When Cu2Rh4Zr5Hf in I4mm is calculated with PET-MAD-S 1.6 (machine-learned potential), the volume is 18 Å³/atom. When Al3In2P2Sb3 in R3m is calculated with r2SCAN meta-GGA, the lowest optical phonon at the zone centre (negative if imaginary) is 31.31 cm⁻¹. When Cu2GeS3 (Cc) is measured, the band gap is 1.59 eV (exciton photoluminescence). We ran DFT (PBEsol) on copper germanium sulfide in Imm2 and found that its calculated band gap is 0.0 eV. We ran HSE06 hybrid DFT on PtNb2Ta2 in Cm (+2.4% strain applied along the [010] axis) and found that its volume is 17 Å³/atom.